{"formula": "Al2Ga2P3As", "sg": "Pm", "case": "+0.8% uniaxial strain along [100]", "xc": "GGA-PBE", "hole mass (harmonic mean over directions) [m_e]": 0.284, "energy relative to the unstrained cell [meV/atom]": 0.659, "uniaxial stress, positive in tension [GPa]": 1.204}
{"formula": "PtCu", "sg": "P3m1", "case": "+2.25% biaxial strain in the (0001) plane, other dimensions held", "xc": "MEAM (force field)", "energy relative to the unstrained cell [meV/atom]": 19.45, "mean in-plane stress, positive in tension [GPa]": 9.341}
{"formula": "Bi2AlFeO6", "sg": "R3", "case": "-1.5% uniaxial strain along [0001]", "xc": "GGA-PBEsol", "remark": "not the ground state", "magnetic moment [μB per atom]": 0.50}
{"formula": "Ta8N5", "sg": "P4/mmm", "xc": "GGA-PBEsol", "density of states within about 0.4 eV of the Fermi level [states/eV per atom]": 0.525}
{"formula": "wurtzite cadmium(II) selenide", "xc": "GW (G0W0 from PBE)", "theoretical band gap [eV]": 1.33, "experimental value": "band gap 1.74 eV (hexagonal)"}
{"formula": "CeFeSi", "sg": "P4/nmm, no. 129", "xc": "r²SCAN+rVV10", "remark": "doubtful: it includes the strain energy of another functional's geometry", "formation energy [eV per atom]": -0.46}
{"formula": "CMgPbSe", "sg": "R3m, no. 160", "xc": "MACE-MPA-0 (machine-learned potential)", "volume [Å³ per atom]": 23.8}
{"formula": "ordered Ge0.5Si2.5N4", "sg": "R-3m, no. 166", "case": "under biaxial strain of -0.75% in the (0001) plane", "xc": "HSE06@PBE", "theoretical band gap [eV]": 3.84}
{"formula": "antiperovskite OSnSr3", "xc": "PET-MAD-S 1.6 (machine-learned potential)", "volume [Å³ per atom]": 27.4}
{"formula": "ordered In0.5Ga0.5P0.5As0.5", "sg": "R3m, no. 160", "case": "under biaxial strain of +1.5% in the (0001) plane", "xc": "DFT-LDA", "remark": "without LO-TO splitting", "highest zone-center phonon [cm⁻¹]": 345}
{"formula": "ordered Cd0.5Zn0.5O", "sg": "R3m, no. 160", "xc": "HSE03", "theoretical smallest direct gap [eV]": 1.173}
{"formula": "Ge2O4S2Sn", "sg": "P1, no. 1", "xc": "r²SCAN", "volume [Å³ per atom]": 17.9}
{"formula": "K2PbSnO3", "sg": "C2", "case": "+2% biaxial strain in the (001) plane, other dimensions held", "xc": "GGA-PBEsol", "mean distance to the nearest neighbour [Å]": 2.309, "shortest distance from K to its first shell of neighbours [Å]": 2.822, "longest distance from K to its first shell of neighbours [Å]": 3.024}
{"formula": "CuFeC2O6", "sg": "R-3", "case": "-2.25% biaxial strain in the (0001) plane, other dimensions held", "xc": "PBE+D2", "magnetic moment [μB per atom]": 0.50}
{"formula": "BrPPbSr", "sg": "Pmm2, no. 25", "xc": "HSE", "theoretical smallest direct gap [eV]": 1.754}
{"formula": "MgGeSn2O6", "sg": "R3", "xc": "LDA+U", "remark": "doubtful", "electron effective mass [electron masses]": 1.43}
{"formula": "wurtzite zinc(II) sulfide", "sg": "P6_3mc, no. 186", "xc": "HSE06@PBE", "theoretical band gap [eV]": 3.47, "experimental value": "band gap 3.91 eV (2H, 2 K, gap at Gamma)"}
{"formula": "NiCr2P2O10", "sg": "P21/c", "xc": "PBE+U", "lattice constant a [Å]": 6.355, "lattice constant b [Å]": 7.506, "lattice constant c [Å]": 7.143, "β of the conventional cell [°]": 90.10}
{"formula": "ordered Ba0.5Ca0.5Al4", "sg": "Cmmm, no. 65", "xc": "GGA-PBE", "formation energy [eV per atom]": -0.21}
{"formula": "ordered W0.5Mo0.5Se2", "case": "nanosheet, isotropic in-plane strain of +2%", "xc": "HSE", "theoretical band gap [eV]": 1.74}
{"formula": "Eu2STe", "sg": "P4/mmm", "xc": "GGA-PBE", "volume [Å³ per atom]": 30.1}
{"formula": "graphite (carbon)", "sg": "P6_3/mmc, no. 194", "case": "under biaxial strain of +1% in the (0001) plane", "xc": "rVV10", "remark": "doubtful", "lowest optical phonon at the zone centre (negative if imaginary) [cm⁻¹]": -48.11}
{"formula": "tungsten dinitride (WN2)", "sg": "P6_3/mmc, no. 194", "xc": "GGA-PBEsol", "elastic constant C33 [GPa]": 1015, "elastic constant C44 [GPa]": 240.8, "Poisson's ratio (Hill average)": 0.240, "longitudinal speed of sound in a polycrystal [km/s]": 7.503, "transverse speed of sound in a polycrystal [km/s]": 4.387, "elastic Debye temperature [K]": 685.3}
{"formula": "zinc-blende Si0.5Ge0.5", "sg": "F-43m, no. 216", "case": "under biaxial strain of +0.75% in the (001) plane", "xc": "Tersoff (force field)", "lowest optical phonon at the zone centre (negative if imaginary) [cm⁻¹]": 439.2}
{"formula": "ordered Sc5Ge1.5Si1.5", "sg": "P-62m, no. 189", "xc": "MACE-MPA-0 (machine-learned potential)", "shear modulus (Hill average) [GPa]": 64.76, "Young's modulus (Hill average) [GPa]": 152.2, "elastic constant C11 [GPa]": 185.8, "elastic constant C12 [GPa]": 41.83, "elastic constant C13 [GPa]": 31.62, "elastic constant C33 [GPa]": 131.7}
{"formula": "HOSc", "sg": "Fddd, no. 70", "case": "at the lattice parameters of InOH", "xc": "MACE-MPA-0 (machine-learned potential)", "shear modulus (Hill average) [GPa]": 48.10, "Young's modulus (Hill average) [GPa]": 113.8}
{"formula": "Bi4GeTe7", "sg": "P-3m1, no. 164", "xc": "MS2", "theoretical smallest direct gap [eV]": 0.424, "experimental value": "band gap 0.21 eV (powder, temperature dependence of resistivity in the intrinsic region)"}
{"formula": "CaPbS2", "sg": "R-3m", "xc": "GGA-PBE", "hole mass (harmonic mean over directions) [m_e]": 0.342}
{"formula": "NiPdSi2", "sg": "P2_1/m, no. 11", "case": "at the lattice parameters of PtPdSi2", "xc": "GGA-PBEsol", "mean distance to the nearest neighbour [Å]": 2.390, "mean distance from the Ni site to its 10 nearest neighbours [Å]": 2.616}
{"formula": "hexagonal yttrium disilicide", "xc": "PET-OMAD-S (machine-learned potential)", "remark": "without LO-TO splitting", "highest zone-center phonon [cm⁻¹]": 421}
{"formula": "YCuOS", "sg": "Pmm2", "case": "at 5 GPa", "xc": "GGA-PBEsol", "volume [Å³ per atom]": 15.8}
{"formula": "ordered GeS0.5Te0.5", "sg": "Pm, no. 6", "case": "under biaxial strain of -1% in the (001) plane", "xc": "GGA-PBEsol", "lattice constant a [Å]": 4.133, "lattice constant b [Å]": 3.924, "lattice constant c [Å]": 5.820, "density [g/cm³]": 5.371, "mean distance to the nearest neighbour [Å]": 2.558, "shortest distance from Ge to its first shell of neighbours [Å]": 2.434}